Calculations on rhombohedral ordered CdSe₀.₅Te₀.₅ in R3m, #160 (-1% biaxial strain parallel to (0001)) with DFT (PBE) yield an a of 4.487 Å, a c of 22.38 Å, a ρ_calc of 5.507 g/cm^3, a ⟨dNN⟩ of 2.721 Å, a shortest Cd–neighbor distance in the first coordination shell of 2.676 Å and a maximum distance from Cd to its first-shell neighbors of 2.859 Å.

With DFT (r2SCAN), we obtain for MnP-type IrSi in Pnma (at 7.5 GPa) an a of 5.518 Å, a b of 3.176 Å, a c of 6.269 Å, a ρ_calc of 13.32 g/cm^3, a ⟨dNN⟩ of 2.394 Å and a shortest Si–neighbor distance in the first coordination shell of 2.394 Å. In experiments on IrSi (MnP type, Pnma) at ambient pressure, the density is 13.067 g/cm³ (X-ray density). In experiments on IrSi (Pnma), a = 5.558, b = 3.211, c = 6.273 Å (diffraction, on the paper's own axes).

With DFT-LDA, we obtain for an atomically thin sheet of NbSSe an a of 3.336 Å, a ⟨dNN⟩ of 2.481 Å and a vertical distance between the top and bottom atoms of 3.199 Å.

Calculations on orthorhombic YSc₂N₃ in Cmcm, #63 with DFT (PBE) yield an a of 4.671 Å, a b of 13.91 Å, a c of 4.671 Å, a ρ_calc of 4.832 g/cm^3 and a ⟨dNN⟩ of 2.252 Å.

With PBE+D3(BJ), we obtain for monoclinic ordered PtS₀.₅Se₁.₅ in Cm, #8 an a of 11.53 Å, a b of 3.723 Å, a c of 6.448 Å, a ρ_calc of 9.533 g/cm^3, a ⟨dNN⟩ of 2.469 Å and a β (conventional cell) of 123.9 degrees.

Calculations on rhombohedral perovskite potassium niobium oxide (uniaxially strained by +1% along [112̄0]) with DFT (PBEsol) yield an a of 5.652 Å, a c of 6.934 Å, a ρ_calc of 4.641 g/cm^3, a ⟨dNN⟩ of 2.066 Å, a shortest Nb–neighbor distance in the first coordination shell of 1.890 Å and a maximum distance from Nb to its first-shell neighbors of 2.146 Å. In the lab, unstrained KNbO3 (orthorhombic, Amm2) shows a density of 4.617 g/cm³.

Calculations on monoclinic KTl₂NiF₆ in C2/m, #12 with PBE+U yield an a of 10.54 Å, a b of 6.090 Å, a c of 6.718 Å and a β (conventional cell) of 121.5 degrees.

With PBE+U, we obtain for orthorhombic Sr₂GdAu₂ in Pnnm, #58 an a of 8.504 Å, a b of 8.538 Å and a c of 8.378 Å.